{"formula": "Sr2AlPaO6", "sg": "I4/m", "xc": "GGA-PBE", "magnetic moment [μB/atom]": 0.00}
{"formula": "SrEuCl2F2", "sg": "P4mm", "xc": "r2SCAN+U, with Eu²⁺ and U = 5 eV", "energy gap Eg including the 4f states at the r2SCAN+U level [eV]": 3.52}
{"formula": "RbKPd", "sg": "Fmmm", "xc": "r²SCAN", "atomic volume [Å3/atom]": 36.4}
{"formula": "LaTa2O5N", "sg": "P4/mmm", "xc": "r²SCAN", "density [g/cm^3]": 7.88, "E_hull (compound itself excluded from the hull) [meV/atom]": 104, "atomisation energy per atom [eV/atom]": 7.28}
{"formula": "LuFe3B2", "sg": "P6/mmm", "case": "no spin", "xc": "r²SCAN", "enthalpy of formation [eV/atom]": -0.12}
{"formula": "Li5PS", "sg": "P6_3/mmc", "xc": "HSE", "theoretical min. direct gap [eV]": 3.18}
{"formula": "TlCdI3", "sg": "Pnma", "xc": "HSE", "theoretical min. direct gap [eV]": 2.93}
{"formula": "K2WO3S", "sg": "C2/m", "xc": "HSE", "theoretical VBM–CBM gap [eV]": 4.74}
{"formula": "Li4Mn2ZnGeAs2", "sg": "Imm2", "xc": "r²SCAN", "density [g/cm^3]": 4.21, "E_hull (compound itself excluded from the hull) [meV/atom]": 85, "atomisation energy per atom [eV/atom]": 2.88, "DOS at the Fermi level [per eV per atom]": 0.10}
{"formula": "Hf5AlTe2", "sg": "I4/mcm", "xc": "r2SCAN+rVV10", "density [g/cm^3]": 11.93, "E_hull (compound itself excluded from the hull) [meV/atom]": 52, "atomisation energy per atom [eV/atom]": 5.79, "DOS at the Fermi level [per eV per atom]": 0.78}
{"formula": "LiBC", "sg": "P6_3/mmc", "xc": "GGA-PBE", "theoretical VBM–CBM gap [eV]": 0.86}
{"formula": "EuPt2Sb", "sg": "P63/mmc", "xc": "r²SCAN", "atomic volume [Å3/atom]": 21.6}
{"formula": "MnFe2As3", "sg": "Cmc2_1", "xc": "r²SCAN", "theoretical VBM–CBM gap [eV]": 0.00}
{"formula": "Cs2CuBeF6", "sg": "P2_1/m", "xc": "r²SCAN", "atomic volume [Å3/atom]": 17.5}
{"formula": "Cs2Cu2TiSe4", "sg": "P42/mcm", "xc": "r2SCAN+rVV10", "atomic volume [Å3/atom]": 26.9, "experimental value": "volume 27.08 Å³/atom (153 K, diffraction)"}
{"formula": "LiNi4O5", "sg": "I4/m", "xc": "r2SCAN+U", "density [g/cm^3]": 6.06, "E_hull (compound itself excluded from the hull) [meV/atom]": 20, "DOS at the Fermi level [per eV per atom]": 0.15}
{"formula": "double perovskite Ba2YUO6", "xc": "r2SCAN+U", "atomic volume [Å3/atom]": 16.7}
{"formula": "YFeO2", "sg": "R-3m", "xc": "r²SCAN", "largest local moment [μ_B]": 2.67, "μ_0M_s [T]": 0.00}
{"formula": "ordered Sr3W0.5Mo0.5O6", "sg": "R-3", "xc": "r²SCAN", "magnetic moment [μB/atom]": 0.00}
{"formula": "Ta3N2", "sg": "Cmcm", "xc": "r²SCAN", "magnetic moment [μB/atom]": 0.00}
{"formula": "Li2ZnO2", "sg": "Fdd2", "xc": "DD-RSH-CAM with spin-orbit coupling", "theoretical VBM–CBM gap [eV]": 6.17}
{"formula": "GdAu2Si2", "sg": "I4/mmm", "xc": "GGA-PBE", "largest local moment [μ_B]": 6.93, "μ_0M_s [T]": 0.00, "spin polarization ratio at the Fermi energy (absolute value) [%]": 0.0, "ferromagnetic stabilization energy relative to the lowest competing magnetic order [meV per magnetic atom]": -2}
{"formula": "Na3Ca2Ti3O8", "sg": "R-3m", "xc": "r²SCAN", "atomic volume [Å3/atom]": 11.6}
{"formula": "Sr3SnRuO7", "sg": "I4mm", "xc": "r²SCAN", "remark": "the magnetic order is undecided", "largest local moment [μ_B]": 1.16, "μ_0M_s [T]": 0.15, "spin polarization ratio at the Fermi energy (absolute value) [%]": 93, "ferromagnetic stabilization energy relative to the lowest competing magnetic order [meV per magnetic atom]": 0.0}